Simulation summary

In experiments on In0.75Ga0.25As (alloy, F-43m), the band gap is 0.57 eV (13 K, photoluminescence).
Q: What does LAK give for luzonite-type In0.75Ga0.25As [P-43m]?
A: The calculated smallest direct gap is 0.868 eV.